## SnSe2 [Fd-3m]
PET-OMAD-S (machine-learned potential) results
mean atomic volume: 26 Å³ per atom
experiment: SnSe2 (P-3m1): volume = 25.73 Å³/atom (diffraction)

## Ga4Al4PNSb6 [I-42m]
PET-OMAD-S (machine-learned potential) results
mean atomic volume: 25 Å³ per atom